Benchmark for Ag3Hf2F14 (C2/m)

Volume: calculated: GGA-PBE 15.85 Å³/atom; r²SCAN 15.02 Å³/atom | lab: 14.76 Å³/atom (diffraction)